Calculated properties

| formula | space group | case | theory | remark | result | experimental value |
|---|---|---|---|---|---|---|
| 4H-silicon carbide | - | V$_{\mathrm{C}}$-V$_{\mathrm{C}}$, C_k–C_k site pair, M(q = -1) = 1 μ_B, M(q = -2) = 0 μ_B | HISS | such values missed their lab check | relaxation energy (charge -1, from the geometry of charge -2) 0.54 eV; Huang Rhys factor (charge -1, from the geometry of charge -2) 17; effective phonon energy (charge -1, along the -1/-2 configuration coordinate) 28 meV; relaxation energy (charge -2, from the geometry of charge -1) 0.46 eV; Huang Rhys factor (charge -2, from the geometry of charge -1) 11; effective phonon energy (charge -2, along the -1/-2 configuration coordinate) 35 meV | - |
| V_O near the a-Al$_2$O$_3$/a-InGaZn$_4$O$_7$ interface | - | a-Al$_2$O$_3$ side, 4.1 Å from interface 1, site with 3 Al nearest neighbors | HSE06 | one site in one model; one charge is only metastable; not converged with the cell's size; this method missed its lab check | transition level above valence band of amorphous InGaZn4O7 (+1/0) 2.90 eV; transition level below conduction band of amorphous InGaZn4O7 (+1/0) -0.43 eV; transition level above valence band of amorphous Al2O3 (+1/0) 2.99 eV; transition level below conduction band of amorphous Al2O3 (+1/0) 2.45 eV | - |
| wurtzite GaN with Sc on 25% of the cation sites | - | (0001) film at 0% biaxial strain, one quasi-random Ga36Sc12N48 cell | LDA | not checked against measurements | static permittivity perpendicular to c (at fixed strain) 10.66; static permittivity along c (at fixed strain) 12.82 | - |
| Ru$_2$Al$_3$ | I4/mmm | neutral V$_{\mathrm{Ru}}$, μ_Ru taken from the elemental phase | PBEsol on rescaled r²SCAN geometries | not checked against measurements | formation energy 2.42 eV | - |
| amorphous SiO$_2$ with a methylated surface, used as a model of SiOCH, having 2.8 Si-CH$_3$ and 1.4 OH per square nanometer | - | reaction C-H* + RuO4 → C-(RuO4·H)* at a full inhibitor layer of HCOOH (bound by HCOOH + OH* → CHO2* + H2O; 1.4 per nm²), less one molecule per cell,, supercell area 1.45 nm², p$_{gas}$ = 10 Pa | transition-state theory on r²SCAN+rVV10 | not checked against measurements; one patch of a glass that a learned potential made; the slab may have a lower form; with estimated vibrations | log10 of the prefactor of the reaction from the adsorbed state in s⁻¹ (250 °C) 11.4; log10 of the rate constant of the reaction from the adsorbed state in s⁻¹ (250 °C) -0.5 | - |
| silicon | Fd$\bar{3}$m | Si on an interstitial site at the Shockley partial with a 30° angle between Burgers vector and dislocation line, Burgers vector 1/6⟨112⟩, line along ⟨110⟩, glide plane (111), core structure: glide set, with its core atoms paired along the line, one defect per 15.4 Å of line | r2SCAN | this method missed its lab check | binding energy to the dislocation (positive if they attract, Fermi level 0.14 eV above the valence band) 1.02 eV; binding energy to the dislocation (positive if they attract, Fermi level 0.73 eV above the valence band) 1.63 eV | - |
| zinc-blende GeSi | - | Mn$_{\mathrm{Si}}$, ordered configuration, charge state 0, spin S = 3/2 | PBEsol (partly with r²SCAN force constants) + T-matrix and Boltzmann transport | the same calculation in r2SCAN missed its lab check; leaves out scattering by the defect's spin or reorientation; rough, as its electronic state depends on the k-points; the real, disordered material conducts heat much less well | lattice thermal conductivity at 300 K (1e17 defects/cm³) 106 W/(m K); lattice thermal conductivity at 300 K (1e18 defects/cm³) 92.5 W/(m K); lattice thermal conductivity at 300 K (1e19 defects/cm³) 60.1 W/(m K); lattice thermal conductivity at 300 K (1e20 defects/cm³) 25.6 W/(m K) | - |
| the gas-phase dissociation MoOClBr → MoOBr + Cl | - | - | B2GP-PLYP-D3(BJ)//ωB97X-D3(BJ) | not checked against measurements | bond dissociation energy at 0 K 4.46 eV | - |
| a-InGaZnO$_4$ (cooling rate 3 K/ps) | - | O vacancy (charge +1; the missing O was bonded to 1 In, 1 Ga and 1 Zn; nearest metals Ga at 1.9 Å, In at 2.1 Å, Zn at 2.2 Å, Ga at 3.6 Å and Ga at 3.7 Å) | r2SCAN | not checked against measurements; a learned potential made the glass; this form is never the stable one in HSE06 | standard deviation of the whole ESR pattern from In, Ga and H hyperfine splittings 102.7 mT; standard deviation of the whole ESR pattern from In, Ga and H hyperfine splittings (without the nucleus that adds most) 31.4 mT; participation ratio of the spin (as a share of a cell of about 170 atoms) 0.033 | - |
| amorphous In-Ga-Zn oxide (In:Ga:Zn = 2:1:1) | - | O atom (bonded to 1 In, 1 Ga and 1 Zn; to 2 In, 1 Ga and 1 Zn without the defect; 2.73 Å from the defect) at an O vacancy holding one H (charge +1; as H on metal; the missing O was bonded to 2 In and 1 Ga; nearest metals In at 2.1 Å, In at 2.4 Å, Zn at 2.6 Å, Ga at 2.7 Å and Zn at 3.1 Å) | LAK on r²SCAN geometries | such values missed their lab check; a learned potential made the glass | quadrupole coupling C_Q of ¹⁷O -3.77 MHz | - |
| bare ruthenium(0001) | - | tetraisopropoxohafnium adsorbed on a full inhibitor layer of butanethiol (bound by BuSH → C4H9S* + ½ H2; 5.7 per nm²), slab cell with a surface area of 1.57 nm² | transition-state theory on optB88-vdW//r²SCAN+rVV10 | not checked against measurements; with estimated vibrations | Arrhenius activation energy of molecular desorption (250 °C) 1.01 eV; log10 of the rate constant of molecular desorption in s⁻¹ (150 °C) 7.8; log10 of the rate constant of molecular desorption in s⁻¹ (250 °C) 10.2; log10 of the rate constant of molecular desorption in s⁻¹ (350 °C) 11.7 | - |
| [In(C$_6$H$_6$O$_7$)(H$_2$O)$_4$]⁺(aq) | - | pentagonal bipyramidal, singlet, ligand bound by 1 alcohol OH and 2 carboxyl O, protonated at carboxyl O and coordinated alcohol O; ligand, in any protonation state: citrate | ωB97M-V/SMD//B3LYP-D4 with no outer waters | - | intrinsic atomic orbital charge on In 1.62 e; intrinsic atomic orbital charge on the citrate ligand -1.30 e; mean intrinsic atomic orbital charge per water ligand 0.17 e; intrinsic atomic orbital charge on the most positive H 0.445 e | - |
| Ga-substituted wurtzite Al$_{0.75}$Sc$_{0.25}$N (8.33% cation-site substitution) | - | (0001) film, +2% epitaxial strain, one Al$_{32}$Sc$_{12}$Ga$_4$N$_{48}$ SQS supercell, single-domain state | LDA | not checked against measurements | elastic constant C11 305 GPa; elastic constant C12 139 GPa; elastic constant C13 131 GPa; elastic constant C33 188 GPa; elastic constant C44 112 GPa | - |
| CrB-type yttrium monosilicide | - | - | r2SCAN | - | lattice constant a 4.2848 Å; lattice constant b 10.5619 Å; lattice constant c 3.841 Å | a = 4.26, b = 10.53, c = 3.83 Å (orthorhombic Cmcm, 300 K, powder XRD, on the paper's own axes) |
| (Ba, Nb)-codoped t-HfO$_2$ (P42/nmc) with dopants on 3.12% and 6.25% of cation sites, respectively | - | σ = 0, single SQS configuration, Hf$_{29}$Nb$_2$BaO$_{64}$ | r²SCAN+rVV10 | not checked against measurements; the tetragonal cell is distorted, and is tetragonal only on average | shortest edge of the pseudocubic cell 5.091 Å; middle edge of the pseudocubic cell 5.093 Å; longest edge of the pseudocubic cell 5.168 Å | - |
| amorphous Si3N4 with 4.3 F and 4.3 NH per nm² | - | band of the N-H stretch of hydrogen-bonded NH bonded to two Si (one mode per cell), A$_{cell}$ = 1.2 nm² | PBEsol | one small patch, and a learned potential made the glass | mean length of the stretching bonds 1.026 Å | - |